{"compound": "rhombohedral Sb6O8S", "space_group": "R-3", "method": "HSE06", "computed Eg [eV]": 2.70}
{"compound": "rhombohedral ordered In0.2Ga0.8Sb0.6As0.4", "space_group": "R3m", "method": "LDA", "computed Eg [eV]": 0.00}
{"compound": "chalcopyrite LISe", "method": "HSE06", "computed Eg [eV]": 2.58, "experiment": "LiInSe2 (Pna21): band gap = 2.85 eV"}
{"compound": "trigonal NaLiZnTe2", "space_group": "P3m1", "method": "HSE06", "computed Eg [eV]": 1.79}
{"compound": "orthorhombic InAl3N3P", "space_group": "Amm2", "system": "keeping the GaAl3N3P lattice", "method": "HSE06", "computed Eg [eV]": 0.00}
{"compound": "trigonal Fe2Co3Ge", "space_group": "P-3m1", "system": "-1% uniaxial strain parallel to [0001]", "method": "PBEsol+DMFT", "computed Eg [eV]": 0.00}
{"compound": "CuNi2Co3", "space_group": "P4/mmm", "system": "on the lattice of PtNi2Co3", "method": "HSE06", "remark": "doubtful: the cell isn't fully relaxed", "computed Eg [eV]": 0.00}
{"compound": "tetragonal mercury gallium selenide", "space_group": "P-42m", "method": "r2SCAN+D3(BJ)", "computed Eg [eV]": 1.16, "experiment": "HgGa2Se4 (I-4): band gap = 1.95 eV"}
{"compound": "tetragonal YBiV2O8", "space_group": "I-4m2", "method": "DSH", "computed Eg [eV]": 5.03, "experiment": "Bi0.5Y0.5VO4 (alloy, I41/amd): band gap = 2.7 eV (diffuse reflectance onset)"}
{"compound": "LiSbTe2", "space_group": "R-3m", "method": "GW (G₀W₀@r2SCAN)", "computed Eg [eV]": 1.22}
{"compound": "orthorhombic iron diboride", "space_group": "Pmmn", "system": "keeping the RuB2 lattice", "method": "r2SCAN", "computed Eg [eV]": 0.00}
{"compound": "tetragonal TiCoPtGa", "space_group": "I-4m2", "system": "at 8 GPa", "method": "HSE06", "computed Eg [eV]": 0.00}